Compound	Symmetry	System	Theory	Remark	Theoretical band gap [eV]	observed
diantimony tritelluride (Sb2Te3)	#62	two-dimensional crystal, 3-layer slab	HSE06@PBE	-	0.51	bulk Sb2Te3 (tetradymite, R-3m): band gap = 0.3 eV (298 K)
In2AlGaO6	#8	-	HSE06@PBE	-	3.81	-
TiAgAl2	#123	-	r²SCAN+D3(BJ)-ATM	-	0.00	-
cotunnite-type barium difluoride	-	(001) slab, film thickness 16.0 Å	HSE03	-	7.30	bulk BaF2 (Fm-3m): band gap = 10.5 eV
GaAl2As3	#71	-	LDA	-	0.00	-
Sb3AsP3I3	-	two-dimensional crystal	PBE	-	0.59	-
Zn4TeSSe2	#8	-	PBE+U	-	1.19	-
Hf4PdCd	#12	-	PBEsol	-	0.00	-
Sn	-	(111) film, about 8 Å thick, with Sb for the outermost Sn	HSE06	-	0.00	-
BaAg2S2	#164	-	HSE06@PBE	-	1.89	-
InGaO3	#161	-	BLYP	-	1.84	InGaO3 (β-Ga2O3 type, C2/m): band gap = 3.3 eV (approximate)
titanium disulphide (TiS2)	#164	two-dimensional crystal, number of layers: 1	optB88-vdW	doubtful: so small a gap may close between the k-points	0.06	TiS2 (P-3m1): band gap = 1.0 eV (film, 1 layer, ARPES)